First-principles data

According to vdW-DF-cx, CdCl2-type cobalt chloride (-0.8% uniaxial strain along [11-20]) (remark: without LO-TO splitting) has a highest phonon wavenumber at q = 0 (without LO–TO splitting) of 277 1/cm.
At the optB88-vdW level, Nb1 O5 V1 (Cm, No. 8) shows a volume of 13.3 A^3/atom.
According to PET-OMAD-S (machine-learned potential), Ba1 Hf2 O6 Sr1 (I-42m, No. 121) has a volume of 13.9 A^3/atom.
According to DFT-LDA, Zn5S2Se2Te (I-4m2) (+3% uniaxial strain along [001]) has a theoretical Eg (direct) of 0.943 eV.
At the DFT (PBEsol) level, ordered In0.5Al0.5N (P3m1, No. 156) (+1.5% biaxial strain in the (0001) plane, other dimensions held) shows a harmonic average of the effective mass of holes over crystal directions of 0.383 m0, an elastic strain energy of 6.371 meV/atom and a half-trace of the in-plane stress tensor (compression negative) of 5.012 GPa.
At the PET-OMat-S (machine-learned potential) level, Hf1 N6 Zr5 (P-6m2, No. 187) (-1% biaxial strain in the (10-10) plane) shows an elastic strain energy of 4.092 meV/atom and a half-trace of the in-plane stress tensor (compression negative) of -5.387 GPa.
According to HSE03, a two-dimensional (2D) nanosheet of Hf1 S6 Sn2 has a valence band maximum below the vacuum level of 7.17 eV.
At the r²SCAN+rVV10 level, Nb1 Se3 Ta1 Te1 (P3m1, No. 156) shows a DOS within ~0.2 eV of EF of 0.872 states/eV per atom.
According to PET-OMat-S (machine-learned potential), Au3 Cu2 Pd2 Si3 (P2/m, No. 10) has a bulk modulus B of 128 GPa.
According to DFT (PBEsol), O7 Sc2 Sn2 (Fd-3m, No. 227) (at 3 GPa) has a volume of 11.5 A^3/atom.
At the DFT (PBEsol) level, C1 Ge3 Si4 (Amm2, No. 38) shows a longest C bond length in the first coordination shell of 2.119 Å.
According to Stillinger-Weber (force field), ordered HgS0.5Se0.5 (R3m, No. 160) has a volume of 26.6 A^3/atom.
According to MACE-MPA-0 (machine-learned potential), Bi1 K2 O6 Ta1 (Fm-3m, No. 225) has a vL (polycrystal) of 6.008 km s⁻¹, an isotropic aggregate VS of 3.632 km s⁻¹ and a θD from the mean sound velocity of 491.9 K.
At the hybrid DFT (HSE06) level, Ga1 Li1 Mo2 O8 (P-1, No. 2) (-1.2% biaxial strain in the (010) plane) shows a theoretical Eg (direct) of 4.952 eV.
According to PBE+D3(BJ), Cs (cesium) (Fm-3m, No. 225) has a bulk modulus B of 2 GPa. Experiment gives Cs (Im-3m) a bulk modulus of 2 GPa (300 K).
At the PBE0@PBE level, Al5 Ga1 Sb6 (P31m, No. 157) shows a theoretical energy band gap of 1.91 eV.
According to rSCAN, Cl2 N2 Nb1 Sc1 (P-6m2, No. 187) has a volume of 17.4 A^3/atom.
At the PET-MAD-S 1.6 (machine-learned potential) level, Au3 Pd1 Sn2 (C2/m, No. 12) (+0.75% biaxial strain in the (001) plane) shows a volume of 20.5 A^3/atom.
According to SCAN, ordered CoGe0.5Si0.5 (Pmn21, No. 31) has a DOS within ~0.2 eV of EF of 0.244 states/eV per atom, a spin polarization near the Fermi level of 2.27 % and a largest local magnetic moment (spin contribution) of 0.616 Bohr magnetons.
According to DFT (PBEsol), NbAs2 (C2/m) (-0.5% uniaxial strain along [100]) has an elastic strain energy of 0.495 meV/atom and a uniaxial normal stress (compression negative) of -1.611 GPa.
At the PET-MAD-S 1.6 (machine-learned potential) level, a two-dimensional (2D) nanosheet of C (carbon) (remark: without LO-TO splitting) shows a highest phonon wavenumber at q = 0 (without LO–TO splitting) of 1380 1/cm.
At the rVV10 level, Al1 Au1 Se2 (Pmn21, No. 31) (-1.2% uniaxial strain along [100]) shows a theoretical energy band gap of 0.19 eV.
According to DFT (PBE), Hf2 K1 La1 O6 (Pmm2, No. 25) (remark: doubtful) has an average electron effective mass of 0.79 m0.
At the PBE0@PBE level, GeSi2O6 (C222) shows a theoretical energy band gap of 7.34 eV.
According to DFT (r2SCAN), Hf1 Nb2 O8 Ti1 (Pm, No. 6) (at 8 GPa) has a DOS within ~0.4 eV of EF of 0.419 states/eV per atom.
According to rev-vdW-DF2, TiPtSe4 (P-3m1) (-1% biaxial strain in the (0001) plane) has a volume of 21.3 A^3/atom.
At the optB88-vdW level, tetragonal hafnium oxide shows an elastic constant C33 of 292.1 GPa, an elastic constant C44 of 1.16 GPa and a Poisson's ratio from the Hill-averaged bulk and shear moduli of 0.397. Experiment gives HfO2 (phase not stated) a Poisson's ratio of 0.2.
According to MACE-MPA-0 (machine-learned potential), Si3GeSn2 (Imm2) (+2% biaxial strain in the (001) plane) has a volume of 25.7 A^3/atom.
At the r²SCAN+rVV10 level, Ag2 Al1 Ga1 S4 (Aem2, No. 39) shows a total-energy difference E − E(ordered I-4) of 67.10 meV/atom.
According to DFT (PBEsol), Be1 Mg1 S4 Zn2 (R3m, No. 160) (-1.2% uniaxial strain along [1-100]) has a volume of 18.6 A^3/atom.
According to hybrid DFT (HSE06), KLaTiO4 (P4/nmm) has a theoretical energy band gap of 4.03 eV. In experiments on it, the band gap is 4.09 eV (powder).
At the SevenNet-0+D3(BJ) (machine-learned potential) level, Cd2 Mn2 Se1 Te3 (Cm, No. 8) shows a bulk modulus B of 45 GPa.